Formula  Symmetry  Case  expt.  Theory  Volume [Å³/atom]
NbSeS  Pm  -  -  vdW-DF2  23.6
NbVO5  P21/m  -  -  r2SCAN+D3(BJ)-ATM  12.1
NbTi$_2$  Fd$\bar{3}$m, no. 227  -  -  mBEEF  17.4
Bi-IV  Cmce  -  Bi (R-3m): volume = 35.38 Å³/atom (diffraction)  DFT-LDA  31.1
BaHOBr  P6$_3$mc, no. 186  -  -  DFT-LDA  22.0
B20 CoSi  P213  +1.2% uniaxial strain along [110]  -  GGA-PBEsol  10.6
Ta4Cu2Ni  Cmmm  -  -  EAM (force field)  15.1
MgP$_4$  P2$_1$/c, no. 14  -  volume = 19.46 Å³/atom (diffraction)  HSE  19.5
Zr$_4$ZnGa  I422, no. 97  -  -  r²SCAN  20.1
SrTiO3  Imma  -  SrTiO3 (Pm-3m): volume = 11.91 Å³/atom (diffraction)  r²SCAN  11.9
InN  F-43m  +0.8% biaxial strain in the (001) plane  unstrained InN (P63mc): volume = 15.39 Å³/atom (diffraction)  HSE  15.6
V$_5$Mo  P4/mmm, no. 123  -  -  r²SCAN  13.6
In$_4$Al$_2$NSb$_5$  Pm, no. 6  -  -  rev-vdW-DF2  30.3
MgAu$_2$SiSe$_4$  Pmn2$_1$, no. 31  -  -  HSE  26.0
Sb$_2$Te$_3$  Cm, no. 8  -  Sb2Te3 (R-3m): volume = 31.24 Å³/atom (diffraction)  r2SCAN+D3(BJ)  33.1
PdP2  C2/c  -1.6% uniaxial strain along [001]  -  GGA-PBEsol  16.3